At the r2SCAN+rVV10 level, MnIrSb₆ (space group #12) shows a largest spin moment within a sphere of 3.27 μB, a mean spin splitting in the top 1 eV of filled states of 0.086 eV, a mean spin splitting in the bottom 1 eV of empty states of 0.12 eV, a largest spin polarisation of a current of 13 % and a best other order less best altermagnet of 59 meV per magnetic atom. According to r2SCAN, LiTlPdF6 (space group P42nm) has a largest spin moment within a sphere of 1.42 μB and a best other order less best altermagnet of -6.2 meV per magnetic atom. At the r2SCAN level, Na₂Ti₂Sb₂O (space group #139) shows a largest spin moment within a sphere of 0.53 μB and a best other order less best altermagnet of -34 meV per magnetic atom. At the r2SCAN level, Ag₂ZrF₈ (space group #164) shows a largest spin moment within a sphere of 0.40 μB. At the r2SCAN+rVV10 level, NaScPaSe4 (space group Imma) shows a largest spin moment within a sphere of 0.98 μB and a best other order less best altermagnet of -2.7 meV per magnetic atom. According to r2SCAN, Ni₃SnS₄ (space group #5) has a largest spin moment within a sphere of 0.87 μB. According to r2SCAN, Gd₂(C₂O₄)(HPO₃)₂·4H₂O (space group #2) has a largest spin moment within a sphere of 6.88 μB. According to r2SCAN, Nb₂CoRh (space group #123) has a largest spin moment within a sphere of 1.44 μB. According to r2SCAN, Hf₆Co₅Rh (space group #12) has a largest spin moment within a sphere of 1.13 μB. At the r2SCAN level, Ce8CoS17 (space group C2/m) shows a largest spin moment within a sphere of 0.57 μB. According to r2SCAN, filled skutterudite SrFe₄As₁₂ has a largest spin moment within a sphere of 1.16 μB. According to r2SCAN, Mn₁₀CuGe₅ (space group #97) has a largest spin moment within a sphere of 3.58 μB and a best other order less best altermagnet of -27 meV per magnetic atom. According to r2SCAN+U+rVV10, MoI3 (space group P63/mcm) has a largest spin moment within a sphere of 2.47 μB, a mean spin splitting in the top 1 eV of filled states of 0.035 eV, a mean spin splitting in the bottom 1 eV of empty states of 0.083 eV and a best other order less best altermagnet of 0.1 meV per magnetic atom. At the r2SCAN+U level, Rb₃PuNb₂O₈ (space group #164) shows a largest spin moment within a sphere of 4.40 μB. At the r2SCAN level, V2S3 (space group P-1) shows a largest spin moment within a sphere of 1.75 μB. According to r2SCAN, LiCmW₂O₈ (space group #2) has a largest spin moment within a sphere of 6.46 μB. At the r2SCAN level, Hf₂CoSi₂ (space group #127) shows a largest spin moment within a sphere of 0.77 μB. At the r2SCAN+U level, MnTeO₄ (space group #14) shows a largest spin moment within a sphere of 4.21 μB and a best other order less best altermagnet of -3.3 meV per magnetic atom. According to r2SCAN+U, spiroffite-type Co₂Te₃O₈ has a largest spin moment within a sphere of 2.59 μB and a best other order less best altermagnet of -5.0 meV per magnetic atom. According to r2SCAN+U, LiMo2(PO4)3 (space group P-1) has a largest spin moment within a sphere of 1.11 μB. According to r2SCAN, CrPd₉Bi₂ (space group #123) has a largest spin moment within a sphere of 3.52 μB. According to r2SCAN, SrRh₂Sb₂ (space group #129) has a largest spin moment within a sphere of 0.31 μB. According to r2SCAN+rVV10, PaBrCl₃ (space group #12) has a largest spin moment within a sphere of 0.92 μB. At the r2SCAN level, Nb2MnRh5 (space group Pbam) shows a largest spin moment within a sphere of 3.79 μB and a best other order less best altermagnet of -19 meV per magnetic atom. At the r2SCAN+U level, FeAsO4 (space group P3121) shows a largest spin moment within a sphere of 3.84 μB. In the lab, FeAsO4 (P21/c) shows an ordered moment of 4.01 μB (for Fe, 4.2 K, time-of-flight neutron powder diffraction). According to r2SCAN+rVV10, PuSb (space group #123) has a largest spin moment within a sphere of 5.25 μB. In experiments on PuSb (Fm-3m), the ordered moment is 0.63 μB (for Pu). According to r2SCAN, BaCrRuP₂ (space group #119) has a largest spin moment within a sphere of 2.55 μB. At the r2SCAN level, Sc₈InAl₂ (space group #71) shows a largest spin moment within a sphere of 0.51 μB. According to r2SCAN, Y₂Mg₂Fe (space group #139) has a largest spin moment within a sphere of 2.66 μB. At the r2SCAN+rVV10 level, Gd(NO₃)(OH)₂ (space group #4) shows a largest spin moment within a sphere of 6.89 μB and a best other order less best altermagnet of -0.4 meV per magnetic atom. According to r2SCAN+U+rVV10, TlWOCl4 (space group C2/m) has a largest spin moment within a sphere of 0.42 μB. According to r2SCAN, V2Cr3Si3 (space group Ibam) has a largest spin moment within a sphere of 2.25 μB, a mean spin splitting in the top 1 eV of filled states of 0.031 eV, a mean spin splitting in the bottom 1 eV of empty states of 0.052 eV, a largest spin polarisation of a current of 7 % and a best other order less best altermagnet of 0.6 meV per magnetic atom.